compound; space group; functional; remark; result; experimental value
EuGa2P2; P2/m; PBE+U; -; "a-axis lattice constant 9.387 Å; cell parameter along the b axis 3.939 Å; c lattice constant 12.22 Å; conventional unit cell angle β 95.90 deg"; a = 9.282, b = 3.897, c = 12.078 Å (single crystal, 100 K, single-crystal X-ray diffraction, on the paper's own axes)
cubic GeOSe; P2₁3; r²SCAN; doubtful; mean density of states in a window of roughly ±0.4 eV centred on E_F 0.059 states/eV per atom; -